{"formula": "MgZr30Sn18Si5", "sg": "R-3m", "xc": "r²SCAN", "theoretical band gap [eV]": 0.00}
{"formula": "SrCeIr4Ge4", "sg": "P4/mmm", "xc": "r²SCAN", "theoretical band gap [eV]": 0.00}
{"formula": "BaHf(BO3)2", "sg": "R-3c", "xc": "GGA-PBEsol", "theoretical band gap [eV]": 4.81}
{"formula": "Fe3AlGe", "sg": "R-3m", "xc": "r²SCAN", "theoretical band gap [eV]": 0.00}
{"formula": "ST12 Ge", "xc": "HSE", "theoretical band gap [eV]": 0.95}
{"formula": "stannite Ag2ZnSnS4", "xc": "HSE", "theoretical band gap [eV]": 1.35}
{"formula": "MgAlON", "sg": "R3m", "case": "start: r²SCAN", "xc": "GW (G0W0 from r2SCAN)", "theoretical band gap [eV]": 5.48}
{"formula": "orthorhombic antiperovskite Ca3SiO", "sg": "Pnma", "experimental value": "band gap 0.87 eV (powder, diffuse reflectance)", "xc": "HSE", "theoretical band gap [eV]": 0.57}
{"formula": "Zr2As3Se", "sg": "P4mm", "xc": "GGA-PBEsol", "theoretical band gap [eV]": 0.00}
{"formula": "PbAs2O4", "sg": "P2_1/c", "xc": "HSE", "theoretical band gap [eV]": 3.93}
{"formula": "luzonite-type In0.25Ga0.75N", "experimental value": "In0.25Ga0.75N (alloy, P63mc): band gap 2.55 eV (film, 105 nm, 295 K, optical transmission)", "xc": "HSE", "theoretical band gap [eV]": 2.14}
{"formula": "AgAlSnS4", "sg": "P4_322", "xc": "HSE", "theoretical band gap [eV]": 1.81}